First-principles data

crystal, symmetry, system, method, remark, result, experiment
O6RuSr2Ti, P4/mmm, P4/mmm order with 67% unlike pairs, DFT-r2SCAN, -, density of states within about 0.4 eV of the Fermi level 0.363 states/eV per atom, -
Zr3Au2In, P4/mmm, +1% uniaxial strain along [001], DFT-PBEsol, doubtful, energy relative to the unstrained cell 0.612 meV/atom, -
BN4Sc2Y, Pmmm, -, PET-OMat-S (machine-learned potential), without LO-TO splitting, top optical phonon 714 cm⁻¹, -
Br6Ca2Mn, R-3, -, BEEF-vdW, -, energy of formation -1.87 eV per atom, -
Nb3S2Se4Te2W, Pm, -, rev-vdW-DF2, -, energy of formation -0.75 eV per atom, -
Fe2Pd3, Cmcm, spins parallel, DFT-PBEsol, -, density of states within about 0.4 eV of the Fermi level 0.906 states/eV per atom; spin polarisation near the Fermi level -64.60 %; largest spin moment on one atom 2.958 μB, -
Fe3Se4, P63/m, on the lattice of Ti3Se4, DFT (LDA), -, theoretical band gap 0.00 eV, "unstrained Fe3Se4 (C2/m): band gap = 0 eV (metallic, no gap)"
Pt5NiPd4, P4/mmm, -, DFT-PBEsol, -, theoretical band gap 0.00 eV, -
CmPd3, Pm-3m, -, v2-sregTM, -, density of states within about 0.4 eV of the Fermi level 0.528 states/eV per atom; largest spin moment on one atom 6.684 μB, -
As2PtRb4, R-3m, at 4.5 GPa, PET-OMat-S (machine-learned potential), -, volume 33.7 Å³ per atom, -
Al2GaIn5N4Sb4, Pm, -, DFT-r2SCAN, -, mean distance from the Sb site to its 4 nearest neighbours 2.682 Å, -
SrNiYTaO6, F-43m, -, PBEsol+SOC, -, net moment 0.20 μB per atom, -